We ran r²SCAN on Zr₂HfN₃ (P6₃/mmc) and found that its electronic density of states near the Fermi level (within about 0.4 eV) is 0.245 states/eV per atom.

When Zn₃Ni₄La₂Ge₃ (P6/mmm) (-1.2% biaxial strain in the (0001) plane) is calculated with PBEsol, the electronic density of states near the Fermi level (within about 0.4 eV) is 0.522 states/eV per atom, the E_strained − E_unstrained is 2.780 meV per atom and the mean in-plane stress (negative in compression) is -2.396 GPa.

We ran PBEsol on TiGeSi (Pmc2₁) and found that its electronic density of states near the Fermi level (within about 0.4 eV) is 0.309 states/eV per atom.

When HfTi7Si8 (Cm) is calculated with LDA, the electronic density of states near the Fermi level (within about 0.4 eV) is 0.382 states/eV per atom.

When Al₂Nb₃TiC₂ (P3̄m1) (-2% biaxial strain in the (0001) plane) is calculated with PBE, the electronic density of states near the Fermi level (within about 0.4 eV) is 0.350 states/eV per atom, the E_strained − E_unstrained is 13.32 meV per atom and the mean in-plane stress (negative in compression) is -7.402 GPa.

When NiCo₈Ti₂Ta (Pmm2) is calculated with PBE, the electronic density of states near the Fermi level (within about 0.4 eV) is 0.972 states/eV per atom, the spin polarization P close to the Fermi level is -56.42 % and the largest atomic spin magnetic moment is 1.126 Bohr magnetons.

We ran PW91 on Pd₂MnSb (P4/mmm) (spins ferromagnetic) and found that its electronic density of states near the Fermi level (within about 0.4 eV) is 0.654 states/eV per atom, its spin polarization P close to the Fermi level is -10.74 % and its largest atomic spin magnetic moment is 3.975 Bohr magnetons. As measured, Pd2MnSb (Fm-3m) has an ordered moment of 4.4 μB (for Mn, magnetic and neutron diffraction study).

We ran PBEsol on Al₂Ta₃Ti₃C₄ (P3̄m1) and found that its electronic density of states near the Fermi level (within about 0.4 eV) is 0.312 states/eV per atom.

When InBiGaAlSb4 (Aem2) (-3% biaxial strain in the (100) plane, other dimensions held) is calculated with PBEsol, the electronic density of states near the Fermi level (within about 0.4 eV) is 0.273 states/eV per atom, the E_strained − E_unstrained is 19.76 meV per atom and the mean in-plane stress (negative in compression) is -3.247 GPa.

We ran GFN1-xTB (tight binding) on TaMo3S8 (Imm2) and found that its electronic density of states near the Fermi level (within about 0.4 eV) is 0.320 states/eV per atom.

When Sn₃Ag₂Au₃Pd₄ (P3̄m1) is calculated with LDA, the electronic density of states near the Fermi level (within about 0.4 eV) is 0.398 states/eV per atom.

When Ti₃C₂Cr (P6₃/mmc) is calculated with PBEsol, the electronic density of states near the Fermi level (within about 0.4 eV) is 0.567 states/eV per atom, the spin polarization P close to the Fermi level is 4.48 % and the largest atomic spin magnetic moment is 2.165 Bohr magnetons.

We ran r2SCAN+SOC on Ta₅Hf₂N₇ (C2/m) and found that its electronic density of states near the Fermi level (within about 0.4 eV) is 0.341 states/eV per atom.

When NbWSe₂Te₂ (P3m1) (-1.6% biaxial strain in the (0001) plane) is calculated with rev-vdW-DF2 (remark: doubtful), the electronic density of states near the Fermi level (within about 0.4 eV) is 0.510 states/eV per atom.

When Ba₄As₃ (I4̄3d) is calculated with r2SCAN+rVV10 (remark: doubtful), the electronic density of states near the Fermi level (within about 0.4 eV) is 0.674 states/eV per atom.

We ran PBEsol on Mn₃Mg₂LiO₈ (R3m) (-2.4% biaxial strain in the (0001) plane) and found that its electronic density of states near the Fermi level (within about 0.4 eV) is 0.190 states/eV per atom, its largest atomic spin magnetic moment is 2.468 Bohr magnetons, its E_strained − E_unstrained is 12.43 meV per atom and its mean in-plane stress (negative in compression) is -8.349 GPa.

When Fe₂GeSi (P6̄m2) (+3% biaxial strain in the (0001) plane, other dimensions held) is calculated with PBE, the electronic density of states near the Fermi level (within about 0.4 eV) is 0.864 states/eV per atom, the spin polarization P close to the Fermi level is -55.64 % and the largest atomic spin magnetic moment is 1.226 Bohr magnetons.

We ran PBE+D3(BJ) on SnVHf₂Se₈ (P3̄m1) and found that its electronic density of states near the Fermi level (within about 0.4 eV) is 0.310 states/eV per atom, its spin polarization P close to the Fermi level is 58.15 % and its largest atomic spin magnetic moment is 1.354 Bohr magnetons.

We ran r²SCAN on In₁₂CuAg₂Au (Pmm2) (at 1 GPa) and found that its electronic density of states near the Fermi level (within about 0.4 eV) is 0.321 states/eV per atom.

When PdTeSe (P21/c) (+1.6% uniaxial strain along [001]) is calculated with LDA, the electronic density of states near the Fermi level (within about 0.4 eV) is 0.578 states/eV per atom.

We ran PBEsol on Sn7Ge2Si7 (P3m1) (at 4 GPa) and found that its electronic density of states near the Fermi level (within about 0.4 eV) is 0.170 states/eV per atom.

We ran PBEsol on Ni₄B₃ (Pnma) (+0.8% biaxial strain in the (010) plane) and found that its electronic density of states near the Fermi level (within about 0.4 eV) is 0.334 states/eV per atom, its E_strained − E_unstrained is 1.015 meV per atom and its mean in-plane stress (negative in compression) is 2.637 GPa.

We ran revPBE on NbTa₃S₁₀ (Pmm2) and found that its electronic density of states near the Fermi level (within about 0.4 eV) is 0.465 states/eV per atom.

When Mo₂NbVO₁₀ (P4mm) (+1.2% shear strain between [001] and [100]) is calculated with PBEsol, the electronic density of states near the Fermi level (within about 0.4 eV) is 0.264 states/eV per atom, the spin polarization P close to the Fermi level is -4.33 % and the largest atomic spin magnetic moment is 0.482 Bohr magnetons.